[r²SCAN0] KInS2 in C2/c: a-axis length = 11.042 Å, length of lattice vector b = 11.041 Å, cell parameter along the c axis = 15.031 Å, interaxial angle β = 100.91 deg
[r²SCAN+D3] wolframite nickel tungsten oxide (remark: in its own antiferromagnetic order): net magnetic moment μ = 0.00 μ_B/atom
[optB86b-vdW] Lu in P63/mmc: isotropic shear modulus = 34.6 GPa, E (polycrystalline average) = 84.4 GPa, Poisson's ratio (polycrystalline average) = 0.220, elastic stiffness c11 = 97.7 GPa, elastic stiffness c12 = 29.4 GPa, elastic stiffness c13 = 24.0 GPa; vs measured: shear modulus = 27.1 GPa (hcp, 300 K), Young's modulus = 68.6 GPa, Poisson's ratio = 0.261 (hcp), C11 = 88.96 GPa (hcp, single crystal, 147.4 K), C12 = 32 GPa (single crystal), C13 = 28 GPa (hcp, single crystal, 300 K)
[BEEF-vdW] orthorhombic LiGaS2 (lithium gallium disulfide) in Pna21: formation energy from the elements = -1.07 eV atom⁻¹
[BEEF-vdW] 1T-TiSe2 in P-3m1: isotropic shear modulus = 13.8 GPa, E (polycrystalline average) = 32.9 GPa, Poisson's ratio (polycrystalline average) = 0.190, elastic stiffness c11 = 92.1 GPa, elastic stiffness c12 = 18.1 GPa, elastic stiffness c13 = 2.0 GPa; vs measured: C11 = 120 GPa (trigonal, single crystal, inelastic neutron scattering), C12 = 42 GPa (trigonal, single crystal, inelastic neutron scattering)
[MS2] orthorhombic Cs2HgSn3Se8 in P212121: a-axis length = 8.064 Å, length of lattice vector b = 13.091 Å, cell parameter along the c axis = 18.751 Å; vs measured: a = 7.92, b = 12.666, c = 18.538 Å (293 K, diffraction, on the paper's own axes)
[r²SCAN+D3] cubic Cu2MnIn in Fm-3m: formation energy from the elements = -0.05 eV atom⁻¹
[BLYP] orthorhombic LuNiSi3 in Cmmm: mean atomic volume = 16.7 Å³/atom
[r²SCANh] cubic ZnTe (zinc telluride) in F-43m: highest Γ-point phonon frequency including LO-TO splitting = 206 cm⁻¹, ω_LO(q → 0) = 206 cm⁻¹; vs measured: zone-centre LO phonon = 206 cm⁻¹ (zincblende, single crystal, 298 K, Raman scattering)
[DFT-r2SCAN] gamma-copper monobromide in F-43m, r2SCAN-D4 optimized structure: high-frequency dielectric constant ε_∞ = 5.12; vs measured: electronic permittivity = 4.4
[r²SCAN+D4] cubic Laves phase LaIr2: mean atomic volume = 18.9 Å³/atom; vs measured: volume = 18.92 Å³/atom (diffraction)
[DFT-r2SCAN] phenakite-type dilithium tetrafluoroberyllate: mean atomic volume = 10.8 Å³/atom; vs measured: volume = 10.82 Å³/atom (diffraction)
[r²SCAN0] PdCrO2 delafossite: a-axis length = 2.925 Å, cell parameter along the c axis = 17.943 Å; vs measured: a = 2.923, c = 18.093 Å (delafossite, 300 K, hexagonal setting, synchrotron X-ray powder diffraction)
[revPBE+D3] orthorhombic Cs2AgF4 in Cmce: spin moment at the Ag site = 0.51 Bohr magnetons
[DFT-r2SCAN] rutile-type zinc(II) fluoride: cohesive energy = 3.67 eV atom⁻¹; vs measured: cohesive energy = 3.63 eV per atom (heats of formation)
[DFT-PBEsol] zincochromite (zinc chromite): mean atomic volume = 10.1 Å³/atom; vs measured: volume = 10.32 Å³/atom (298 K, diffraction)